First-principles data

MACE-MPA-0 (machine-learned potential) run on monoclinic Ti3ZrHf4O4 (Cm), under biaxial strain of +1.6% in the (010) plane finished: average volume per atom = 14.6 Å^3/atom
HSE run on Sr6IrO (P-31m), +0.8% uniaxial strain along [0001] finished: average volume per atom = 40.6 Å^3/atom
GGA-PBEsol run on cubic AuGeSb (F-43m) finished: average volume per atom = 22.9 Å^3/atom
PET-MAD-S 1.6+D3(BJ) (machine-learned potential) run on GeI4 (C2/c) finished: average volume per atom = 41.8 Å^3/atom; vs expt.: GeI4 (Pa-3): volume 42.02 Å³/atom (diffraction)